Computed values

MgCoNi2C (magnesium cobalt nickel carbide) (space group P4/mmm, tetragonal) by DFT-r2SCAN → second-order elastic constant C33 425.3 GPa, second-order elastic constant C44 82.87 GPa, VRH Poisson's ratio 0.304, longitudinal wave velocity of the polycrystalline aggregate 6.922 km s⁻¹, S-wave velocity of the polycrystalline material 3.674 km s⁻¹, elastic Debye temperature θD 555.2 K
K6AgAuO2 (space group P-6m2) by r2SCAN50 → volume per atom 33.2 Å^3/atom
PbZn3TeSe3 (space group Pm, monoclinic) by BEEF-vdW → formation energy -0.52 eV atom⁻¹
ZrPtGe (zirconium platinum germanide) (space group F-43m, cubic), -1.5% biaxial strain parallel to (001) by DFT-r2SCAN → volume per atom 19.3 Å^3/atom [experimental value: unstrained ZrPtGe (Pnma): volume = 16.91 Å³/atom (295 K, diffraction)]
B4CO4 (space group I-4) by HISS (remark: without LO-TO splitting) → highest-frequency Γ mode without LO–TO splitting 1227 cm⁻¹
Ni6GeSi2 (space group P-6, hexagonal) by SevenNet-l3i5 (machine-learned potential) (remark: doubtful: it relaxed to a cell whose proportions differ from the given one's by over 8%) → formation energy -0.50 eV atom⁻¹
Pd3SnSe5 (palladium tin selenide) (space group R3, rhombohedral) by DFT-PBEsol (remark: doubtful) → c lattice constant 14.23 Å
LuScB2O6 (space group R-3) by DFT-r2SCAN → frequency of the lowest Γ-point optical mode (negative values denote imaginary frequencies) 131.1 cm⁻¹